First-principles data

| Formula | Space group | System | measured | Functional | Remark | Atomic volume [Å^3/atom] |
|---|---|---|---|---|---|---|
| Pt<sub>3</sub>Ni<sub>2</sub>CuAl<sub>6</sub> | Cmmm, #65 | - | - | r2SCAN | - | 13.4 |
| Ba<sub>4</sub>SbTe<sub>2</sub>I | P2, #3 | - | - | HSE06 | - | 44.6 |
| Sc<sub>2</sub>S<sub>3</sub> | Fddd, #70 | - | - | r2SCAN | - | 21.4 |
| WRh<sub>2</sub>Al<sub>3</sub> | P4/mmm, #123 | - | - | PET-OMat-S (machine-learned potential) | - | 14.1 |
| ordered Ag<sub>5</sub>Te<sub>2</sub>Se<sub>0.5</sub>S<sub>0.5</sub> | C2, #5 | at 3 GPa | - | r2SCAN | - | 24.0 |
| CdS | R3m | - | CdS (F-43m): volume = 24.81 Å³/atom (diffraction) | Stillinger-Weber (force field) | - | 24.8 |
| V2GaC | P63/mmc | +1% biaxial strain in the (0001) plane | - | HSE06 | - | 11.7 |
| AgSnBi<sub>2</sub>Te<sub>4</sub> | P2/m, #10 | at 4 GPa | - | PBEsol | - | 27.9 |
| hcp Ru | - | - | volume = 13.57 Å³/atom (diffraction) | HSE12s | - | 13.0 |
| Ba3Au2Zn2P4 | P-3m1 | at 4 GPa | - | PBEsol | - | 22.5 |
| Hf<sub>5</sub>Ge<sub>3</sub> | P6<sub>3</sub>/mcm, #193 | -0.5% biaxial strain in the (0001) plane | - | r2SCAN | - | 18.7 |
| CoPd<sub>2</sub>CuSn<sub>4</sub> | P3m1, #156 | - | - | PET-OMat-S (machine-learned potential) | - | 19.4 |
| PdTl<sub>2</sub>F<sub>5</sub> | P4/mmm, #123 | - | - | PBEsol | - | 18.8 |
| ordered NbCoGe<sub>0.5</sub>Si<sub>0.5</sub> | Pmc2<sub>1</sub>, #26 | at 8 GPa | - | PET-OMat-S (machine-learned potential) | - | 13.4 |
| ordered Ga<sub>0.5</sub>Al<sub>0.5</sub>Se | P-6m2, #187 | - | - | MACE-MPA-0+D3(BJ) (machine-learned potential) | - | 24.7 |
| C<sub>6</sub>Br<sub>8</sub>O<sub>4</sub> | P-1, #2 | at 3 GPa | - | SevenNet-l3i5+D3(BJ) (machine-learned potential) | - | 17.9 |
| BeHgPbSe<sub>4</sub> | I-4, #82 | - | - | PET-OMAD-S (machine-learned potential) | - | 25.9 |
| TiCo4Pt | F-43m | - | - | r2SCAN+rVV10 | doubtful | 12.2 |
| Sn<sub>4</sub>Ge<sub>2</sub>S<sub>3</sub>Te<sub>3</sub> | P2/m, #10 | - | - | PET-MAD-S 1.6 (machine-learned potential) | - | 27.5 |
| Pb<sub>2</sub>HgSnTeSe<sub>3</sub> | Pm, #6 | at 6 GPa | - | r2SCAN | - | 26.1 |
| Pb2SeS | P-4m2 | - | - | r2SCAN | - | 38.0 |
| Rh<sub>2</sub>Pd<sub>3</sub>Pt<sub>3</sub> | C222, #21 | - | - | HISS | - | 14.5 |
| ordered Cd<sub>0.375</sub>Zn<sub>0.625</sub>S<sub>0.75</sub>Te<sub>0.25</sub> | P3m1, #156 | - | - | HSE06 | - | 24.2 |
| Al<sub>4</sub>Co<sub>5</sub> | I4/mmm, #139 | - | - | r2SCAN | - | 12.0 |